DFT results

| formula | space group | system | theory | remark | theoretical VBM–CBM gap [eV] | experimental value |
|---|---|---|---|---|---|---|
| trigonal HfMo2CN2 | P3m1 | at p = 2 GPa | GGA-PBEsol | - | 0.00 | - |
| orthorhombic CsB2C6 | Amm2 | - | r²SCAN | - | 0.00 | - |
| MgTe | P63/mmc | at 4 GPa | revPBE | - | 0.80 | MgTe (phase not stated) at ambient pressure: band gap 3.49 eV |
| Zn2InAlO5 | P63/mmc | +1% biaxial strain in the (0001) plane | LDA | - | 1.69 | - |
| beta-SiC | - | [001] axis strained uniaxially by +2% | GGA-PBEsol | - | 1.12 | unstrained SiC (3C, F-43m): band gap 2.36 eV (approximate) |
| tetragonal ordered Ge0.5Si2.5N4 | I-4 | (100)-plane biaxial strain: +4.5%, cell clamped out of plane | HSE06@PBE | - | 4.35 | - |
| monoclinic SiO2 | C2 | - | GGA-PBE | - | 5.68 | SiO2 (quartz, P3121): band gap 9.0 eV (approximate) |
| trigonal Se | - | - | LDA | - | 0.36 | band gap 1.84 eV (gray, helical chains) |
| Cd2AsCl | P3m1 | +1.2% biaxial strain in the (0001) plane | B3PW91 | doubtful: the run may have ended in a false, metastable or unconverged electronic or spin state | 0.47 | - |
| LuBiTa2Se8 | Cm | - | HSE | - | 1.05 | - |
| ZnI2O6 | P21 | - | r²SCAN | - | 3.66 | optical gap 3.9 eV (at room temperature, by optical absorption) |
| wurtzite InN | P6_3mc | - | HSE | - | 0.71 | band gap 0.69 eV |
| orthorhombic KNbO3 | - | - | GW (G0W0 from PBE) | - | 3.23 | - |
| cubic Pb2SbTaO6 | Fm-3m | - | GGA-PBEsol | - | 0.18 | - |
| monoclinic Sb2SSeI2 | P2_1/m | [001] axis strained uniaxially by -2.4% | r²SCAN | - | 1.57 | - |
| BiF3 | Fm-3m | - | GW (G0W0 from PBE) | - | 5.74 | - |
| tetragonal LaTaO4 | P-4m2 | - | PBE0@PBE | - | 4.59 | - |
| scacchite (MnCl2) | - | - | rev-vdW-DF2 | not the ground state | 1.42 | - |
| Pb2SSe | R-3m | at 0.5 GPa | GGA-PBE | - | 0.19 | PbS0.5Se0.5 (alloy, Fm-3m) at ambient pressure: band gap 0.33 eV (300 K) |
| hexagonal ZnSe | - | - | r²SCAN | - | 1.75 | band gap 2.8 eV (wurtzite, 0 K, direct) |
| rhombohedral RuCoSi4 | R-3m | at p = 6 GPa | GGA-PBEsol | - | 0.00 | - |
| YNi2B2C | I4/mmm | +1% biaxial strain in the (001) plane | GGA-PBE | - | 0.00 | unstrained YNi2B2C (I4/mmm): band gap 0 eV (a metal, no gap) |
| cubic GdAg3B | Pm-3m | - | GGA-PBEsol | - | 0.00 | - |
| tetragonal ordered Rb0.5K0.5Cl | P4/mmm | uniaxial [100] strain of +1.5%, laterally clamped | HSE | - | 6.14 | - |